DFT results

F10HPPb2 in P-1, triclinic, Pb-site Ge, 1/4 substitution
functional: r2SCAN+rVV10
substitutional energy: 1.49 eV

BaInSnZn2 in P4/nmm, tetragonal, (100) facet, d_slab = 7.0 Å
functional: r2SCAN+SOC
work function: 3.48 eV

Bi2S3Sb2Te3, free-standing 2D crystal
functional: r²SCAN
a-axis length: 4.155 Å
b: 7.110 Å
thickness between the outermost atoms: 7.740 Å

Co2NiPt in P4/mmm, tetragonal, neutral interstitial C, 32-atom supercell
functional: PBEsol
D(E) averaged from about 0.4 eV below to about 0.4 eV above E_F: 1.168 states/eV per atom
spin polarization ratio near the Fermi energy: -55.55 %
total spin moment per cell: 34.13 μ_B
largest local magnetic moment (spin contribution): 1.754 μ_B

Ca2Mn2O8V in C2, monoclinic
functional: PET-OMat-S (machine-learned potential)
polycrystalline shear wave velocity: 3.721 km/s
elastic Debye temperature θ_D: 539.0 K

C3GeSi5Sn in Cm, monoclinic
functional: rMS-RPBEl
D(E) averaged from about 0.4 eV below to about 0.4 eV above E_F: 0.076 states/eV per atom

X1-Lu2O5Si, Si-site Cu, 1/4 substitution
functional: DD-r2SCANH
calculated max. energy gap near E_F: 3.397 eV
calculated ε(lowest unoccupied) − ε(highest occupied): 2.667 eV
total spin moment per cell: 3 μ_B
largest local magnetic moment (spin contribution): 1.076 μ_B
experiment: undoped Lu2O5Si (C2/c): optical gap 6.6 eV (8 K)

Pd2Ag7 in P-31m, (10-10) surface, 8.5 Å film
functional: HSE06
work function: 4.06 eV

S3Sb6Se2Te4 in Cm, monoclinic, free-standing 2D crystal, 2L
functional: vdW-DF3-opt1
remark: doubtful
electron affinity (EA): 4.62 eV

IrScY in Pnma, orthorhombic, (001) facet, d_slab = 4.3 Å
functional: vdW-DF3-opt2
remark: doubtful: it includes the strain energy of another functional's geometry
γ_surf: 1.03 J m⁻²

Al3CoSc2 in P6_3/mmc, hexagonal
functional: r²SCAN
a-axis length: 5.262 Å
unit cell dimension c: 8.234 Å

CoMoRhRu in Pm, monoclinic, neutral Co on the Mo site (site 1 of 2), 32-atom supercell, referenced to the pure elements
functional: HSE06
remark: doubtful: it includes the strain energy of another functional's geometry
defect formation enthalpy ΔH_f: -5.42 eV

CoPdPt2Se6 in R-3, rhombohedral
functional: r²SCAN
D(E) averaged from about 0.4 eV below to about 0.4 eV above E_F: 0.371 states/eV per atom
Hill shear modulus: 22.08 GPa
Young's modulus E in the Hill approximation: 59.48 GPa
C11: 147.6 GPa
C12: 60.41 GPa
C13: 42.28 GPa

C5Ta3W2 in Immm, orthorhombic
functional: PBEsol
lowest zone-center optical phonon frequency (negative if imaginary): 58.08 cm^-1

HfPdNiAl in P-6m2, (11-20) surface, 6.2 Å film
functional: HISS
calculated bandgap energy: 0.00 eV

C2N2H5Cl in Cmc2_1, orthorhombic, free-standing 2D crystal, 1 monolayer
functional: HISS
calculated lowest direct bandgap: 7.304 eV